Within DFT-PBEsol, simple hexagonal Sn is found to have a Debye temperature derived from elastic moduli of 198.4 K. Experiment gives Sn (I41/amd) a Debye temperature of 200 K (low-temperature value).
Within DFT-PBEsol, tetragonal ordered InP0.6As0.4 in I-4m2 is found to have a Debye temperature derived from elastic moduli of 268.4 K.
Within DFT-PBEsol, baddeleyite-type HfO2 is found to have a Debye temperature derived from elastic moduli of 462.6 K. As measured, it has a Debye temperature of 484 K (polycrystal, from elastic constants, from sonic-resonance elastic moduli).
Within DFT-PBE, rocksalt NdSe in Fm-3m is found to have a Debye temperature derived from elastic moduli of 219.6 K.
orthorhombic GaIn2PSb2 in Imm2 was studied in PET-OMat-S (machine-learned potential), where its Debye temperature derived from elastic moduli equals 228.8 K.
tetragonal Ba2O6SnZr in P4/mmm was studied in DFT-PBE, where its Debye temperature derived from elastic moduli equals 499.4 K.
monoclinic AlGa3In2P6 in Cm was studied in PET-OMAD-S (machine-learned potential), where its Debye temperature derived from elastic moduli equals 359.2 K.
Within DFT-PBEsol, tetragonal ordered Sn0.125Si0.875 in P-4m2 is found to have a Debye temperature derived from elastic moduli of 495.5 K.